Calculated properties

Q: What does DFT (PBEsol) give for Ba2AgO2F (R-3m)?
A: The formation energy is -2.31 eV per atom.

Task: estimate the DFT-LDA result for InGa<sub>2</sub>P<sub>2</sub>Bi (Cm).
Answer: computed electronic band gap 0.00 eV

Task: estimate the DFT (PBEsol) result for TiPd (P4/mmm).
Answer: atomic volume 15.3 Å3/atom
In experiments on TiPd (Pm-3m), the volume is 16.08 Å³/atom (diffraction).

Q: What does r2SCAN meta-GGA give for CaLu<sub>2</sub>SbN (P4/mmm)?
A: The atomic volume is 20.9 Å3/atom.

Task: estimate the PET-MAD-S 1.6 (machine-learned potential) result for Al<sub>3</sub>In<sub>2</sub>As<sub>5</sub> (Imm2).
Answer: atomic volume 24.9 Å3/atom

Task: estimate the SCAN+rVV10 result for Rb<sub>4</sub>RhO<sub>4</sub> (C2/m).
Answer: highest spin moment of any atom 1.620 μB

Q: What does DFT (PBEsol) give for NbNiSi (Imma)?
A: The formation energy is -0.73 eV per atom.

Q: What does PET-OMat-S (machine-learned potential) give for NiGeN<sub>2</sub> (P6<sub>3</sub>/mmc) (remark: without LO-TO splitting)?
A: The maximum zone-center phonon frequency (no LO-TO splitting) is 689 cm⁻¹.